Calculated properties

crystal, symmetry, case, functional, remark, result, measured
NbIrPb, F-43m, -, DFT-LDA, doubtful, hole mass (harmonic mean over directions) 0.381 m_e, -
InGa2PSb2, P3m1, at 6 GPa, DFT-LDA, -, density of states within about 0.2 eV of the Fermi level 0.089 states/eV per atom, -
Ge3Sn3C2, Cm, -, BLYP, -, formation energy 0.61 eV/atom, -
BaCo2Sn2, I4/mmm, -, r2SCAN+rVV10, -, calculated band gap 0.00 eV, -
Mg2IrCu3, R-3m, -, DFT (r2SCAN), -, formation energy -0.21 eV/atom, -
MgCdZnS3, P3m1, -, DFT (PBEsol), -, lowest optical phonon at the zone centre (negative if imaginary) 42.26 cm⁻¹; mean electronic relative permittivity 5.449; long-wavelength refractive index (mean over directions) 2.334, -
KRbCdSnCl6, R3, -, TASK, -, electron effective mass 0.43 m_e, -
SnTiTe4, P2/m, at 1.5 GPa, HSE06+D3(BJ), -, volume 26.9 Å³/atom, -
Sr2Sn, Fm-3m, -, SCAN, -, volume 42.5 Å³/atom, Sr2Sn (Pnma): volume 37.95 Å³/atom (diffraction)
PtSiS, Pca21, -, DFT-LDA, -, hole mass (harmonic mean over directions) 0.395 m_e, -
WRuAg2, I-4m2, -, hybrid DFT (HSE06), -, calculated band gap 0.00 eV, -
MgHg3RhNi, C2/m, -, DFT (r2SCAN), -, lowest optical phonon at the zone centre (negative if imaginary) 30.16 cm⁻¹, -